First-principles data

formula  symmetry  method  atomic volume [Å³ per atom]  measured
ScAlN2  P63mc  r²SCAN  11.3  -
V3Mn5Si16  P21/m  r²SCAN  11.7  -
Na2Ga(SO4)F3  Pbcn  r²SCAN  12.5  -
monoclinic Al₂SiO₅  #15  r²SCAN  8.2  Al2SiO5 (P-1): volume 9.19 Å³/atom (diffraction)